Simulation summary

We ran vdW-DF on CrCo3 in No. 166 (remark: doubtful: it includes the strain energy of another functional's geometry) and found that its ΔE_f is 0.13 eV/atom. We ran CHGNet 0.3.0 (machine-learned potential) on matlockite-type BaFI in No. 129 (+1.6% uniaxial strain along [100]) and found that its ΔE vs. the undeformed cell is 0.619 meV/atom and its uniaxial tensile stress (negative in compression) is 0.398 GPa. When ordered Hf0.5Ti0.5S2 in No. 115 is calculated with PBEsol, the average volume per atom is 18.7 Å³/atom. We ran PBE on WZ aluminum arsenide and found that its calculated E_g^dir is 1.765 eV. In experiments on AlAs (zincblende, F-43m), the smallest direct gap is 3.0 eV. We ran rev-vdW-DF2 on NbW2ReS8 in Pmm2 and found that its average volume per atom is 18.1 Å³/atom. When Ta in Im-3m (at 1.5 GPa) is calculated with revPBE, the DOS within ~0.2 eV of E_F is 1.356 states/eV per atom and the average v_F is 5.811 10⁵ m/s. We ran PBE on β-silicon nitride in No. 176 (started as P63) and found that its static relative permittivity is 8.1. Experimentally, it has a static permittivity of 9.12 (β, at 10 GHz). When Y2ScInN4 in No. 67 is calculated with LDA, the reciprocal of the direction-averaged inverse hole effective mass is 0.349 m_0. When PtNiGeSi in No. 99 is calculated with PET-OMat-S (machine-learned potential), the average volume per atom is 14.2 Å³/atom. When Sr2CaF6 in No. 71 (at 15 GPa) is calculated with PBE+D4, the calculated band gap is 7.90 eV. When In2AlPAs2 in No. 8 is calculated with HSE06@PBE, the calculated band gap is 1.56 eV. When NiFe3O6 in No. 146 is calculated with CHGNet 0.3.0 (machine-learned potential), the lowest zone-centre optic mode frequency (negative when imaginary) is 133.6 1/cm. When AuAgPb3 in No. 5 (-4.5% uniaxial strain along [001], other dimensions held) is calculated with PBE, the DOS within ~0.2 eV of E_F is 0.411 states/eV per atom. When SnGe2SiO8 in C2/m (+1% uniaxial strain along [001]) is calculated with rigid-ion Morse (force field), the ΔE vs. the undeformed cell is 0.924 meV/atom and the uniaxial tensile stress (negative in compression) is 3.023 GPa. We ran r²SCANh on wurtzite InP in P63mc and found that its calculated E_g^dir is 1.680 eV. When InP (P63mc) is measured, the band gap is 1.42 eV (nanostructure, 300 K, photoluminescence). When Ge2In2STe4 in No. 8 (at 4 GPa) is calculated with PBEsol, the DOS within ~0.2 eV of E_F is 0.325 states/eV per atom. We ran PBE+U on Ba2MnIn2O6 in No. 139 and found that its calculated band gap on the k-point mesh, which may exceed the true gap (0 if below 0.1 eV) is 0.00 eV. When ScAlO3 (scandium aluminate) in No. 161 is calculated with SevenNet-l3i5+D3(BJ) (machine-learned potential), the lowest zone-centre optic mode frequency (negative when imaginary) is 235.2 1/cm. We ran PBE on a free-standing 2D crystal of ordered Sn0.75Ge0.25S (remark: doubtful) and found that its ionization potential (IP) is 4.60 eV. We ran PET-OMat-S (machine-learned potential) on NiAg2 in No. 71 and found that its lowest zone-centre optic mode frequency (negative when imaginary) is 118.7 1/cm. We ran PBE+D3(BJ) on HfZrNbS6 in No. 156 and found that its ΔE_f is -1.46 eV/atom. When FeB-type titanium monosilicide in No. 62 (-0.8% biaxial strain in the (010) plane) is calculated with PBEsol, the longest Si bond length in the first coordination shell is 2.718 angstrom and the perpendicular strain ε_⊥ along the (010) normal is 0.550 %. When SnPtS4 in No. 12 (-1.5% biaxial strain in the (001) plane) is calculated with LDA, the calculated band gap is 0.46 eV. When cubic perovskite potassium tantalate (-3% biaxial strain in the (001) plane, other dimensions held) is calculated with r2SCAN (remark: without LO-TO splitting), the highest Γ-point phonon frequency is 656 1/cm. As measured, unstrained KTaO3 (Pm-3m) has a highest zone-centre phonon of 546 cm⁻¹ (single crystal, 300 K, hyper-Raman scattering).